Simulation summary

mBEEF run on ilmenite-type calcium tin oxide, iron-for-tin substitution (Fe(Sn)), 1/8 substitution finished: calculated largest energy gap near the Fermi level = 1.448 eV, calculated energy separation between the highest filled and lowest empty states = 0.000 eV; vs measured: undoped CaSnO3 (R-3): band gap 4.4 eV (powder, optical absorption)
HSE run on CaLa2CoBi (P4/mmm, no. 123), neutral calcium antisite on the lanthanum site (Ca(La)), 30 atoms per supercell, pure elements as reference (remark: doubtful: it includes the strain energy of another functional's geometry) finished: ΔEf = 0.57 eV
r²SCAN run on Ti2CPb (C2/m, no. 12) finished: N(E) within ~0.4 eV of EF = 0.592 states/eV per atom, Hill-averaged shear modulus GH = 58.37 GPa, E_VRH = 151.4 GPa, Voigt-Reuss-Hill Poisson ratio ν_VRH = 0.296, polycrystalline P-wave velocity = 4.929 km s⁻¹, transverse sound velocity vt of the polycrystalline aggregate = 2.651 km s⁻¹
B1WC run on Ba2BO3Br (P-3m1, no. 164), aluminum-for-boron substitution (Al(B)), 1/6 substitution finished: calculated largest energy gap near the Fermi level = 4.766 eV, calculated energy separation between the highest filled and lowest empty states = 4.766 eV
GGA-PBEsol run on CdZn2SSe2 (I-4m2, no. 119), bismuth-for-selenium substitution (Bi(Se)), 1/10 substitution finished: total magnetization of the cell = 1 μ_B, highest spin moment of any atom = 0.201 μ_B
GGA-PBEsol run on La2Ni3AlGe4 (P-4m2, no. 115), gallium-for-germanium substitution (Ga(Ge)) (site 1 of 3), doped with 25% gallium finished: N(E) within ~0.4 eV of EF = 0.470 states/eV per atom
HSE run on ScPtGa (P-62m) finished: enthalpy of formation = -1.22 eV atom⁻¹
evGW@r2SCAN run on disilicon dinitride oxide (Cmc21, no. 36), platinum-for-silicon substitution (Pt(Si)), 1/16 substitution (remark: doubtful) finished: calculated largest energy gap near the Fermi level = 3.348 eV
EAM (force field) run on W5MoAlNi (Pmm2, no. 25) finished: average volume per atom = 16.1 A^3/atom
r2SCAN+rVV10 run on infinite-layer SrCuO2 (P4/mmm, no. 123), fluorine-for-oxygen substitution (F(O)), 1/16 substitution finished: N(E) within ~0.4 eV of EF = 0.164 states/eV per atom
HSE12s run on Zr2W2C3 (R-3m, no. 166), (11-20) surface, film thickness 7.8 Å (remark: doubtful: it includes the strain energy of another functional's geometry) finished: surface formation energy = 3.18 J m-2
DFT-LDA run on Nb3CN2 (P21, no. 4) finished: N(E) within ~0.4 eV of EF = 0.354 states/eV per atom